| crystal | symmetry | system | method | remark | calculated E_g [eV] | measured |
|---|---|---|---|---|---|---|
| WTiSi2 | Pmc2_1, No. 26 | +0.75% strain applied along the [010] axis | r2SCAN | - | 0.00 | - |
| Co4GeSi3 | R3, No. 146 | +1% (0001) biaxial strain, out-of-plane dimension fixed | mBJ | - | 0.00 | - |
| Pb2HfZrO6 | R3m, No. 160 | at a pressure of 6 GPa | PW91 | - | 2.95 | - |
| SbAlPAs | Pmm2, No. 25 | - | HSE06 | - | 0.00 | - |
| KLaSn2O6 | Fm-3m | - | PBEsol+D3(BJ) | - | 1.01 | - |
| Cd3ZnBr8 | - | atomically thin sheet | HSE06@PBE | - | 4.69 | - |
| SrSn3Te4 | Pm-3m, No. 221 | - | rSCAN | - | 0.36 | - |
| cubic perovskite PbSnO3 | Pm-3m | - | GW (G₀W₀@PBE) | - | 3.08 | PbSnO3 (Fd-3m): band gap 2.8 eV (powder, UV-vis diffuse reflectance) |
| Pb2HfSnO6 | P4/mmm, No. 123 | at a pressure of 20 GPa | PBE0@PBE | - | 4.31 | - |
| In3GaP4 | R3m, No. 160 | - | HSE06+D3(BJ)-ATM | - | 1.37 | In0.75Ga0.25P (P63mc): band gap 1.6 eV (nanostructure, 10 K, photoluminescence assigned to band-to-band emission) |
| GeSb2Se4 | I-4m2, No. 119 | at a pressure of 6 GPa | PBEsol | - | 0.00 | - |
| Hg4SSe3 | P3m1, No. 156 | constrained to the Cd4SSe3 lattice | r2SCANh | doubtful: the k-mesh, or the interpolation on it, may be too coarse | 0.25 | - |